Computed values

SnGe₃Te₄ [Pmmm] (P = 0.5 GPa) was studied in B3LYP, where its calculated band gap equals 0.47 eV.
Within DFT (LDA), W₂VSnTe₈ [P3m1] is found to have a calculated band gap of 0.00 eV.
Within DFT-PBEsol, NiPdZn10 [Imm2] (+2.25% uniaxial strain along [010]) is found to have a calculated band gap of 0.00 eV.
UAl₂ [Fd3̄m] was studied in HISS, where its calculated band gap equals 0.00 eV. When it is measured, the band gap is 0 eV (a metal, no gap).
Within DFT (r2SCAN), W₂B [I4/mcm] (shear strain of +1.8% between the [001] and [100] directions) is found to have a calculated band gap of 0.00 eV. Measurements on unstrained W2B (I4/mcm) find a band gap of 0 eV (a metal, no gap).
CuScSe₂ [P3m1] was studied in DFT-PBEsol, where its calculated band gap equals 0.54 eV.
Within DFT-PBEsol, CoAgCu3 [R3m] (-3% biaxial strain in the (0001) plane, other dimensions held) is found to have a calculated band gap of 0.00 eV.
CaRuC [P4/nmm] (P = 4.5 GPa) was studied in AM05, where its calculated band gap equals 0.00 eV.
Within DFT-PBEsol, SrVB₄ [P6/mmm] is found to have a calculated band gap of 0.00 eV.
Within rev-vdW-DF2, MoTiSe₄ [C2/m] (cell parameters taken from HfTiSe₄) is found to have a calculated band gap of 0.00 eV.
TlScF₆ [R3̄] was studied in HISS, where its calculated band gap equals 7.49 eV.
Pb₂SnS₃ [P3̄m1] was studied in hybrid DFT (HSE06) (remark: doubtful), where its calculated band gap equals 0.51 eV.
Hf₂ZrSnS₈ [P1] (P = 0.5 GPa) was studied in GW (G0W0 from r²SCAN), where its calculated band gap equals 1.53 eV.
La₃Au₂ [P4/mbm] was studied in DFT (r2SCAN), where its calculated band gap equals 0.00 eV.
Within HSE06+D3, I₂Br [C2] (under uniaxial strain of +0.5% in the [100] direction) (remark: doubtful: it relaxed to a cell whose proportions differ from the given one's by over 8%) is found to have a calculated band gap of 2.25 eV.
Within GAM, Co₄Pt₅Cu [P4/mmm] (ε_biax = +1% in the (001) plane) is found to have a calculated band gap of 0.00 eV.